HSE06+D3(BJ) predicts that Fe<sub>2</sub>SeTa<sub>2</sub>Te<sub>5</sub> (Pm) has a net spin moment of 0.59 μ_B/atom.
HSE06 hybrid DFT predicts that Co<sub>5</sub>Fe<sub>4</sub> (I4/mmm) (lattice parameters set to Fe<sub>4</sub>Pd<sub>5</sub> values) (remark: doubtful: it relaxed to a cell whose proportions differ from the given one's by over 8%) has a net spin moment of 2.52 μ_B/atom.
r2SCAN+SOC gives C<sub>4</sub>Cr<sub>2</sub>SiTa (P3m1) (at 4.5 GPa) a net spin moment of 0.45 μ_B/atom.
DFT (PBEsol) predicts that Co2NiIn3 (P4/mmm) has a net spin moment of 0.20 μ_B/atom.
PBEsol+SOC predicts that CeOBr (P4/nmm) has a net spin moment of 0.31 μ_B/atom.
As measured, unstrained BaFeO3 (cubic perovskite, Pm-3m) has a saturation moment per atom of 0.7 μB (powder, in a saturating field, magnetisation). r2SCAN+SOC gives cubic BaFeO3 (Pm-3m) (+1.2% biaxial strain in the (111) plane) a net spin moment of 0.80 μ_B/atom.
HSE06 hybrid DFT predicts that CrMo<sub>4</sub>N<sub>4</sub>Ta<sub>2</sub>W (I4mm) has a net spin moment of 0.24 μ_B/atom.
TPSS gives zinc-blende manganese monotelluride (lattice parameters set to MgTe values) a net spin moment of 2.50 μ_B/atom.
r2SCAN+rVV10 gives CoFe<sub>2</sub>Pt<sub>3</sub> (P2/m) a net spin moment of 1.62 μ_B/atom.
r2SCAN+rVV10 gives CrPb<sub>2</sub> (P6<sub>2</sub>22) (remark: not the ground state) a net spin moment of 1.45 μ_B/atom.
BLYP predicts that NiPd<sub>2</sub> (I4/mmm) has a net spin moment of 0.47 μ_B/atom.
r2SCAN+rVV10 gives TaCrMn (Imma) a net spin moment of 0.50 μ_B/atom.